At the CHGNet 0.3.0+D3(BJ) (machine-learned potential) level, ordered W0.75Mo0.25S0.5Se1.5 (P3m1, no. 156) (+1.6% (0001) biaxial strain) shows a volume of 19.7 Å^3/atom.
According to SevenNet-0 (machine-learned potential), CaAgO2 (Cmme) has a ΔEf of -1.57 eV/atom.
According to GGA-PBE, Sc5InN6 (C2/m, no. 12) (-0.5% (001) biaxial strain) has a longest In–neighbour distance in the first coordination sphere of 2.356 Å and an ε⊥ (normal to the (001) plane) of 0.336 %.
According to vdW-DF-cx, Se (P3121, no. 152) (remark: without LO-TO splitting) has a top zone-centre optical mode of 197 1/cm. In the lab, Se (chain-structured selenium, P3121) shows a highest zone-centre phonon of 236 cm⁻¹ (powder, Raman spectroscopy).